Calculations on Cu2MnHfS4 (#7) with r²SCAN+rVV10 yield a volume per atom of 17.9 Å^3/atom.

With DFT (r2SCAN), we obtain for BaLa2Mn3N6 (#5) a maximum on-site magnetic moment of 3.31 μ_B, a magnetic polarization J of 0.06 T and an E(lowest non-FM order) − E(FM) of -129 meV per magnetic atom.

With DFT (r2SCAN), we obtain for AlSi (#11) (spin-unpolarized) a density of 2.48 g/cc, an E_coh per atom of 4.09 eV per atom and an electronic density of states at the Fermi level N(EF) of 0.216 per eV per atom.

Calculations on VTe (#166) with r²SCAN+rVV10 yield a density of 6.51 g/cc and an E_coh per atom of 4.31 eV per atom.

With r²SCAN+U+rVV10, we obtain for Ni3SnO5 (#162) a density of 5.05 g/cc and an E_compound − E_competing phases of 302 meV per atom.

With hybrid DFT (HSE06), we obtain for Cs4SiBr3 (P-42m) a calculated minimum direct energy gap of 1.49 eV.

Calculations on WRe4OsC3 (P-6m2) with DFT (r2SCAN) yield a density of 18.42 g/cc, an E_compound − E_competing phases of 27 meV per atom, an E_coh per atom of 7.76 eV per atom and an electronic density of states at the Fermi level N(EF) of 0.27 per eV per atom.

With DFT (r2SCAN), we obtain for La4O5 (#164) a calculated energy gap of 0.12 eV.

Calculations on the (0001) surface of GaSbPo2 (R-3m) with r²SCAN+D4 yield a surface energy γ of 0.37 J m⁻².

With r²SCAN+rVV10, we obtain for the GaSnSb(10-10) surface (#186) a surface energy γ of 0.60 J m⁻².

Calculations on Sc4BN5 (#4) with DFT (r2SCAN) yield a density of 4.04 g/cc and an E_coh per atom of 6.54 eV per atom.

With DFT (r2SCAN), we obtain for K3OsNb2O6(BO3)2 (#25) a bulk modulus of 161 GPa.

With DFT (r2SCAN), we obtain for GaTaO2 (P21/m) a volume per atom of 15.0 Å^3/atom.

With DFT-PBEsol, we obtain for Sr3NiPd8 (#187) a density of 8.81 g/cc, an E_compound − E_competing phases of 33 meV per atom and an electronic density of states at the Fermi level N(EF) of 0.74 per eV per atom.

Calculations on ZrFeP (#62) with DFT (r2SCAN) yield a ΔEf of -1.01 eV per atom.

Calculations on Ti2V3P5 (#187) with r²SCAN+rVV10 yield a ΔEf of -0.99 eV per atom.

With PBEsol+DMFT at 600 K with a fixed double counting, we obtain for Cr3Co7Ga6 (#123) a magnetic-ion character at the poorer band edge in DMFT, set to 0 if gapless or if a wide band determines the gap of 0.00 %.

Calculations on CoRh2F12 (#148) (double counting: following, bands: pbesol, kelvin: 600) with PBEsol+DMFT at 600 K yield a magnetic-ion contribution to the states at the poorer edge of that gap of 71 %.

Calculations on GeSi2P4 (#111) with r²SCAN+rVV10 yield a volume per atom of 19.1 Å^3/atom.

With r²SCAN+U, we obtain for SrLa2MnO6 (#194) a ΔEf of -2.90 eV per atom.

Calculations on CeTm2O4 (#139) with r²SCAN+U yield a density of 9.23 g/cc, an E_compound − E_competing phases of 211 meV per atom and an electronic density of states at the Fermi level N(EF) of 0.16 per eV per atom.

With hybrid DFT (HSE06), we obtain for Na2SnO3 (#15) a calculated energy gap of 4.40 eV. As measured, Na2SnO3 (C2/c) has a band gap of 4.2 eV (powder, diffuse reflectance at room temperature).

Calculations on RhVS4 (P21/m) with r²SCAN+rVV10 yield a net magnetic moment μ of 0.00 μB/atom.

With DFT (r2SCAN), we obtain for the NaBaP(0001) surface (#194) (remark: perhaps lowered by a distortion) a surface energy γ of 0.55 J m⁻².